First-principles data

When Co3S4 (Fd-3m) is measured, a = 9.401 Å (linnaeite, spinel type, 298 K, X-ray diffraction). According to LDA, linnaeite (Co3S4) has a lattice constant a of 9.068 Å.

In experiments on Yb2CdS4 (Fd-3m), a = 11.04 Å (spinel). At the BLYP level, Yb2CdS4 in Fd-3m shows a lattice constant a of 11.403 Å.

In the lab, TiH2 (Fm-3m) shows a = 4.44 Å (fcc). At the PBE0 level, delta-TiH2 shows a lattice constant a of 4.378 Å.

Experimentally, BaClF (P4/nmm) has a volume of 23.56 Å³/atom (diffraction). At the r²SCAN level, matlockite-type BaClF in P4/nmm shows a volume of 23.4 Å³ per atom.

According to optB86b-vdW, SrGa2S4 in Fddd has a volume of 23.3 Å³ per atom.

According to r2SCAN+D3, Er2CdS4 in Fd-3m has a formation energy of -1.97 eV per atom.

In experiments on SbSI (Pnma), the band gap is 1.89 eV (paraelectric orthorhombic Pnma, single crystal, 300 K, optical absorption spectroscopy). According to HSEsol, paraelectric SbSI has a theoretical band gap of 2.21 eV.

As measured, Th7Rh3 (P63mc) has a formation enthalpy of -757.3 kJ/mol (hexagonal, 298 K). According to r²SCAN, Th7Rh3 in P6_3mc, hexagonal has a formation energy of -0.61 eV per atom.

At the vdW-DF2 level, blue vitriol (CuSO4·5H2O) shows a spin moment of Cu of 0.69 μB.

Experiment gives SrSe (Fm-3m) a refractive index of 2.22 (at 589 nm). According to r2SCAN+rVV10 with independent particles and r2SCAN+rVV10's gap, at long wavelengths, rock-salt SrSe (on the r2SCAN+rVV10 structure) has a refractive index of 2.24 and a birefringence of 0.000.

According to PBE, LiMgVO4 in Cmcm, orthorhombic has a formation energy of -2.53 eV per atom.

Experiment gives MgMoO4 (C2/m) a static permittivity of 7 (polycrystal, microwave measurement). According to r2SCAN0, wolframite-type MgMoO4 in P2/c, monoclinic has a static dielectric constant of 13.8.

Measurements on LaIr2 (Fd-3m) find a = 7.688 Å (C15 Cu2Mg type). According to optB88-vdW, LaIr2 in Fd-3m, cubic has a lattice constant a of 7.745 Å.

Experimentally, ZnIn2Te4 (I-4) has a smallest direct gap of 1.87 eV (reflectivity). At the HSE06, corrected for spin-orbit coupling level, defect chalcopyrite ZnIn2Te4 shows a theoretical least direct gap of 1.41 eV.

According to r2SCANh, NaInSe2 in R-3m, rhombohedral (on the r2SCAN structure) has a theoretical least direct gap of 2.26 eV.

According to r²SCAN, TiRh in P4/mmm (remark: in its own antiferromagnetic order) has a net magnetic moment of 0.00 μB per atom.

In the lab, PrH2 (Fm-3m) shows a = 5.515 Å. At the optB86b-vdW level, cubic PrH2 shows a lattice constant a of 5.530 Å.

Experiment gives Tm (P63/mmc) a saturation moment per atom of 7.14 μB (low-temperature saturation magnetization). According to revTPSS, hcp Tm in P63/mmc (remark: 4f moments left out) has a net magnetic moment of 0.00 μB per atom.

According to optB88-vdW, KPb2Cl5 in P2_1/c, monoclinic (remark: it relaxed far from the starting structure) has a bulk modulus of 28 GPa.

Experiment gives CsAuI3 (I4/mmm) a band gap of 1.31 eV. According to rVV10, tetragonal CsAuI3 perovskite has a theoretical band gap of 0.33 eV.

At the PBE0 level, CaAl2Si2O7(OH)2·H2O in Cmcm shows a theoretical band gap of 7.94 eV.

At the PBE+U level, ZnMoO4 in P-1, triclinic (remark: of the electrons alone, at long wavelengths) shows a refractive index of 1.90 and a birefringence of 0.0849.

At the PBE+D3 level, LaAu2Ge2 in I4/mmm, tetragonal shows a formation energy of -0.63 eV per atom.

Experimentally, Ag2WO4 (Fd-3m) has a band gap of 3.21 eV (powder, diffuse reflectance). At the r2SCAN0 level, gamma-Ag2WO4 in Fd-3m, cubic shows a theoretical band gap of 4.43 eV.

According to HSE06+D3, orthorhombic Cr7C3 has a net magnetic moment of 0.37 μB per atom.

In the lab, CuGaTe2 (I-42d) shows a band gap of 1.23 eV (chalcopyrite). At the HSE06 with spin-orbit coupling level, chalcopyrite CuGaTe2 in I-42d (on the r2SCAN+rVV10 structure) shows a theoretical band gap of 1.14 eV.

According to HSE06, inverse spinel MgIn2S4 in Imma, orthorhombic (on the r2SCAN structure) has a theoretical band gap of 1.98 eV.

At the B3LYP level, berthierite (FeSb2S4) in Pnma, orthorhombic shows a theoretical band gap of 2.39 eV.

When YbS (Fm-3m) is measured, the volume is 22.87 Å³/atom (diffraction). According to PBE, rock-salt YbS has a volume of 21.7 Å³ per atom.

When K3SbS4 (Cmc21) is measured, the highest zone-centre phonon is 390 cm⁻¹ (powder, Raman). According to MS2, K3SbS4 in Cmc21 (remark: without LO-TO splitting) has a highest zone-center phonon frequency of 378 cm⁻¹.

According to r2SCAN+rVV10, TaCl3 in C2/m, monoclinic has a spin moment of Ta of 0.00 μB.

Experiment gives V2O3 (R-3c) a formation enthalpy of -1219 kJ/mol (298 K, Kubaschewski thermochemical tables). At the LDA level, corundum-type V2O3 shows a formation energy of -2.63 eV per atom.